Ga₈P₆AsSb in No. 38 / PET-MAD-S 1.6+D3(BJ) (machine-learned potential) / enthalpy of formation -0.43 eV per atom
Cu₈Se in No. 139 / PBEsol / bulk elastic modulus 147 GPa
Ti₃NiS₆ in No. 163 / r2SCAN / lattice parameter a 5.882 Å / lattice parameter c 11.29 Å; vs experiment: a = 5.88, c = 11.32 Å (diffraction)
Sr₆N₂OF₃ in No. 12 / SevenNet-0 (machine-learned potential) / enthalpy of formation -2.19 eV per atom
Mg2Cd3Se2Te3 in I-4m2, (100) surface, 6.7 Å film / r2SCAN / conduction band minimum below the vacuum level 3.73 eV
Mg₂Cd₂S₃Se in No. 123 / WC / volume 19.4 Å^3/atom
Sn₃Ge₄Si₅ in No. 1, neutral Si vacancy defect (next to 2 Ge, 1 Si and 1 Sn), 24-atom cell / PBEsol / density of electronic states g(E) within roughly 0.4 eV on either side of the Fermi level 0.220 states/eV per atom
Cu₈Al, (100) slab, about 8 Å thick ({110} on the underlying cubic axes) / r2SCAN / electron work function 4.48 eV
CaThI₆ in No. 12, 2D sheet, 2 layers / HISS+SOC / calculated direct gap Eg,dir 3.801 eV
D03 Fe₃Ga, Al substituting for Fe (next to 8 Fe), 1 in 24 / PBEsol / ΔE_sub -0.10 eV
(110)-oriented Zr₂RuZn surface in No. 123, 11.5 Å film / r2SCAN / E_surf 1.78 J/m2
Hf₃TiAl₈ in No. 160, Nb substituting for Ti, 1 in 4 / r2SCAN / density of electronic states g(E) within roughly 0.4 eV on either side of the Fermi level 0.387 states/eV per atom
Ba₂MgSbO₆ in No. 225, Bi substituting for Sb, 1 in 4 / r2SCAN / density of electronic states g(E) within roughly 0.4 eV on either side of the Fermi level 0.657 states/eV per atom
Y3GaO in Cmcm, Al substituting for Ga, 1 in 6 / r2SCAN / density of electronic states g(E) within roughly 0.4 eV on either side of the Fermi level 0.680 states/eV per atom
HBiSe₂O₆, 2D sheet / r2SCAN+D3(BJ) (remark: doubtful) / conduction band minimum below the vacuum level 1.94 eV
Ti₃In₃Al₂ in No. 189 / HSE06 / calculated Eg 0.00 eV
SrMg₆Zn₄ in No. 187 / N12 / density of electronic states g(E) within roughly 0.4 eV on either side of the Fermi level 0.381 states/eV per atom
Sr₂IrGe in No. 38 / PBEsol / vt (polycrystal) 1.731 km s⁻¹ / elastic-constant Debye temperature TD 191.5 K
Fe₁₀Si, (100) slab, about 10 Å thick / PBEsol / lattice parameter a 3.935 Å / length of lattice vector b 6.080 Å / average nearest-neighbor distance 2.380 Å / out-of-plane distance between the outermost atoms 9.432 Å
(100)-oriented Ni₃Sb surface in No. 139, 7.3 Å film / PBEsol / density of electronic states g(E) within roughly 0.2 eV on either side of the Fermi level 1.333 states/eV per atom
Ca₂MgAg₄Al₃ in No. 115, Mn substituting for Mg, 1 in 4 / r2SCAN+rVV10 / density of electronic states g(E) within roughly 0.4 eV on either side of the Fermi level 0.482 states/eV per atom / degree of spin polarisation around EF -1.90 % / total spin moment per cell 4.073 μ_B / largest local magnetic moment (spin contribution) 4.285 μ_B
MgAgF4 in P21/c, (001) surface, 13.5 Å film / HSE12 / density of electronic states g(E) within roughly 0.2 eV on either side of the Fermi level 0.222 states/eV per atom
NbRhAl2 in Cmmm / PBEsol / bulk elastic modulus 177 GPa
Nb₄InC₂Se in No. 187 / PBEsol / volume 14.9 Å^3/atom